DFT results

compound	symmetry	case	expt.	functional	remark	result
CsAgO	I4/mmm	neutral O vacancy, 36-atom cell, from the pure elements	-	r2SCAN	-	energy of formation 2.90 eV
trigonal AlBNP	P3m1	-	-	r2SCAN	-	lattice constant a 3.160 Å; unit cell dimension c 5.307 Å; calculated density 2.995 g/cc; mean distance to the closest neighbouring atom 1.772 Å; shortest interatomic contact 1.604 Å
rhombohedral GeCr2SiTe6	R3	2D slab, 1 layer	-	HSEsol	-	conduction band minimum below the vacuum level 4.20 eV
BaHCl	-	(100) film, about 9 Å thick	-	PBE+D3(BJ)	-	E_vac − E_VBM 4.87 eV
orthorhombic SnGe3Si2N8	Imm2	Al-for-Si substitution, 1 in 4	-	PBEsol	doubtful	net magnetic moment of the simulation cell (spin only) 0.331 μB; largest local magnetic moment (spin contribution) 0.031 μB
InSbSTe2	R3m	sheet, 2 layers	-	PBE+D3	doubtful	E_vac − E_VBM 5.28 eV
monoclinic Hf2SSe2Te	Pm	neutral Se on the S site, 24-atom cell	-	PBE+D3(BJ)	doubtful	D(E) averaged from about 0.4 eV below to about 0.4 eV above EF 0.150 states/eV per atom
rhombohedral ZnHfO3	R3c	-	-	PBEsol	-	harmonic mean of the directional hole effective masses 2.697 m₀
monoclinic Mo3Se5S	Cm	-	-	GFN1-xTB (tight binding)	doubtful: it relaxed to a cell whose proportions differ from the given one's by over 8%	harmonic mean of the directional hole effective masses 1.270 m₀; modulus of rigidity (Hill average) 22.76 GPa; E_VRH 58.61 GPa; maximum zone-centre phonon frequency ω_max of the modelled cell 331.6 cm-1; formation energy referenced to the R3m phases of MoSe2 and MoS2 -10.90 meV per atom
monoclinic Ta2VNb3C6	C2/m	-	-	r2SCAN	doubtful: it includes the strain energy of another functional's geometry	formation energy referenced to the C2/m phases of TaNbC2 and VNbC2 4.655 meV per atom
orthorhombic ordered Sn0.25Si0.75O2	Immm	neutral Si-site vacancy (site 1 of 2), 48-atom cell	-	PBEsol	doubtful: the moment doesn't fit the electron count, so bands are partly filled on this k-mesh	net magnetic moment of the simulation cell (spin only) 2.888 μB; largest local magnetic moment (spin contribution) 0.334 μB
tetragonal VNbO4	I-4m2	-	-	PBEsol	-	magnetic moment per atom 0.30 μB per atom
tungsten	-	film, in (110) orientation,, about 11 Å thick, with Nb for the outermost W	-	LDA	-	D(E) averaged from about 0.2 eV below to about 0.2 eV above EF 0.689 states/eV per atom
α-quartz GeO2	P3221	-	band gap 6.6 eV (hexagonal, quartz type)	HSE06@PBE	-	theoretical bandgap 5.02 eV
rhombohedral InGaO3 (0001) surface	R-3	14.1 Å film	-	PBE+D3(BJ)	doubtful: it includes the strain energy of another functional's geometry	surface energy σ 1.42 J/m^2
monoclinic Sn4Ge4SSe5Te2	Pm	-	-	optB88-vdW	-	volume 28.6 Å³ per atom
orthorhombic Nb2WVO8	Cmm2	-	-	SevenNet-l3i5 (machine-learned potential)	not the ground state; doubtful: it relaxed to a cell whose proportions differ from the given one's by over 8%	modulus of rigidity (Hill average) 64.86 GPa; E_VRH 173.2 GPa; Hill-averaged Poisson ratio 0.335; polycrystalline longitudinal elastic wave velocity vl 6.486 km/s; transverse sound velocity vt of the polycrystalline aggregate 3.228 km/s; elastic Debye temperature θD 468.5 K
trigonal potassium aluminum molybdate	P-3m1	neutral interstitial Mo, 36-atom cell	-	r2SCAN	-	net magnetic moment of the simulation cell (spin only) 2 μB; largest local magnetic moment (spin contribution) 2.083 μB
rhombohedral graphite (C)	R-3m	sheet, 1 layer	C (epitaxial graphene on buffer layer, P63/mmc): work function 4.28 eV (monolayer, XPEEM photoemission threshold)	HSE06	doubtful	work function 4.30 eV
Zr2AlC MAX phase	-	neutral interstitial Al, 32-atom cell, from the pure elements	-	PET-OMat-S (machine-learned potential)	-	energy of formation -0.77 eV
cubic ordered Na1.75Li0.25Se	P-43m	-	-	PBE	-	calculated density 2.599 g/cc; mean distance to the closest neighbouring atom 2.899 Å; lattice constant a 6.761 Å; average distance between Li and its 4 nearest neighbours 2.841 Å; average distance between Na and its 4 nearest neighbours 2.941 Å
trigonal Nb3Mn8Al	P3m1	-	-	r2SCAN	doubtful	D(E) averaged from about 0.4 eV below to about 0.4 eV above EF 0.892 states/eV per atom; spin polarization P close to the Fermi level 19.90 %; largest local magnetic moment (spin contribution) 2.290 μB
B2 YCu (1 1 0) surface	-	12.1 Å film	-	r2SCAN	-	surface energy σ 1.20 J/m^2
Hg5SeTe4	Cm	(010) surface, 6.8 Å film	-	PBEsol	-	surface energy σ 0.20 J/m^2
tetragonal SnCuO2	P4mm	2D slab, 1 layer	-	r²SCAN+D3(BJ)-ATM	doubtful	work function 5.34 eV
L11 CoPt (11-20) surface	R-3m	6.8 Å film	-	PBE	-	D(E) averaged from about 0.2 eV below to about 0.2 eV above EF 1.252 states/eV per atom; spin polarization P close to the Fermi level -64.20 %; largest local magnetic moment (spin contribution) 2.034 μB
Al3Zn	P63/mmc	-	-	r2SCAN	doubtful: it includes the strain energy of another functional's geometry	mixing enthalpy (reference states: Al and Zn, both in space group P63/mmc) 58.51 meV per atom
triclinic HfZr2Si3N8	P1	-	-	PET-OMat-S (machine-learned potential)	-	modulus of rigidity (Hill average) 74.19 GPa; E_VRH 191.6 GPa; maximum zone-centre phonon frequency ω_max of the modelled cell 894.0 cm-1; formation energy referenced to the R3 phases of Hf3Si3N8 and Zr3Si3N8 0.246 meV per atom; Hill-averaged Poisson ratio 0.291; polycrystalline longitudinal elastic wave velocity vl 6.754 km/s
tetragonal SrCaAu4O8	I-4	-	-	WC	doubtful: it includes the strain energy of another functional's geometry	formation energy from the elements -1.15 eV atom⁻¹
tetragonal ordered Hf0.5Zr0.5Se2 (1 0 0) surface	I-4m2	7.9 Å film	-	LAK	doubtful: the cell's symmetry or starting geometry may have kept it from a lower structure	E_vac − E_VBM 5.67 eV
tetragonal ordered Al0.5Ga0.5N	P4/mmm	-	Al0.5Ga0.5N (alloy, P63mc): electronic permittivity 4.4 (film, in the basal plane, infrared ellipsometry)	PBE	-	average ε∞ 6.440
trigonal Al2Cu	P-3m1	neutral C interstitial defect, 27-atom cell	-	r2SCAN	-	D(E) averaged from about 0.4 eV below to about 0.4 eV above EF 0.279 states/eV per atom